First-principles data

crystal & symmetry & system & functional & remark & result & experimental value \\
\hline
WRu$_2$Ni & P4/mmm, tetragonal & - & DFT-HSE06 & - & lowest zone-center optical phonon frequency (negative if imaginary) 104.6 1/cm & - \\
Ga3Al2N4Sb & R3m & - & DFT-HSE06 & - & V/N 13.9 Å3/atom & - \\
AgInSeTe & Cc, monoclinic & - & DFT-PBEsol & - & V/N 30.0 Å3/atom & - \\
RbKMgCl$_4$ & I4mm, tetragonal & - & DFT-PBEsol & - & hole conductivity effective mass (directional harmonic mean) 2.222 m0; Voigt–Reuss–Hill shear modulus 11.08 GPa; E$_{Hill}$ 28.68 GPa; c$_{11}$ 45.82 GPa; c$_{12}$ 9.88 GPa & - \\
B19 TiAu & - & (100) in-plane biaxial strain of -3%, no out-of-plane cell relaxation & PET-OMat-S (machine-learned potential) & without LO-TO splitting & highest-frequency Γ mode without LO–TO splitting 234 1/cm & - \\
Al$_2$BP$_3$ & I$\bar{4}$m2, tetragonal & [110], [001] shear strain component = +6.75% & DFT-r2SCAN & - & ΔE vs. the undeformed cell 19.38 meV atom⁻¹; τ 5.294 GPa & - \\
CsK$_4$Cl$_5$ & Immm, orthorhombic & - & DFT-PBEsol & without LO-TO splitting & highest-frequency Γ mode without LO–TO splitting 176 1/cm & - \\
ZnCdSn$_2$O$_6$ & R3, rhombohedral & - & DFT-PBEsol & doubtful & static relative permittivity 15.9 & - \\
TaPd & P4/nmm, tetragonal & +1.6% uniaxial deformation along [100] & DFT-HSE06 & - & lowest zone-center optical phonon frequency (negative if imaginary) 136.4 1/cm & - \\
MoN & P6$_3$/mmc, hexagonal & - & DFT-r2SCAN & without LO-TO splitting & highest-frequency Γ mode without LO–TO splitting 600 1/cm & - \\
La$_3$AsP & C2/m, monoclinic & - & MACE-MPA-0 (machine-learned potential) & - & formation enthalpy -1.21 eV per atom & - \\
HfV$_2$O$_4$ & Imma, orthorhombic & - & MACE-MPA-0 (machine-learned potential) & without LO-TO splitting & highest-frequency Γ mode without LO–TO splitting 649 1/cm & - \\
Mo2SnS6 & P-3m1 & - & mBEEF & - & computed energy gap 0.00 eV & - \\
Al$_2$SeS & P2/m, monoclinic & - & rVV10 & - & average electron effective mass 0.44 m0 & - \\
10H-SiC & P3m1, trigonal & -1% uniaxial deformation along [0001] & DFT-r2SCAN & without LO-TO splitting & highest-frequency Γ mode without LO–TO splitting 981 1/cm & unstrained SiC (3-layer polytype, F-43m): highest zone-centre phonon 795 cm⁻¹ (Raman) \\
Hg$_4$SiGe$_3$Te$_4$ & P3m1, trigonal & under biaxial strain of -2.25% in the (0001) plane & DFT (LDA) & - & V/N 24.3 Å3/atom & - \\
AlN & - & under biaxial strain of -0.75% in the (11$\bar{2}$0) plane & PET-OMAD-S (machine-learned potential) & - & ΔE vs. the undeformed cell 1.524 meV atom⁻¹; average in-plane normal stress (+ tensile, − compressive) -3.021 GPa & - \\
Ba3MgN & Pm-3m & - & DFT-HSE06 & - & formation enthalpy -0.17 eV per atom & - \\
Rb$_2$CdF$_2$I$_2$ & I4/mmm, tetragonal & under biaxial strain of -1% in the (001) plane & rev-vdW-DF2 & - & V/N 28.5 Å3/atom & - \\
Ir$_2$FeNi & I$\bar{4}$m2, tetragonal & - & DFT-PBEsol & - & total magnetic moment per atom 0.64 Bohr magnetons per atom & - \\
CaPbHf$_2$O$_6$ & Imm2, orthorhombic & - & MS2 & - & hole conductivity effective mass (directional harmonic mean) 1.676 m0 & - \\
Ba2Au4ZnGaIn2 & C222 & - & DFT-r2SCAN & - & formation enthalpy -0.59 eV per atom & - \\
TlIn$_3$H$_4$Se$_4$ & P1, triclinic & - & DFT-PBEsol & doubtful: it includes the strain energy of another functional's geometry & formation enthalpy -0.24 eV per atom & - \\
GaO & F$\bar{4}$3m, cubic & - & SCAN & - & V/N 13.7 Å3/atom & - \\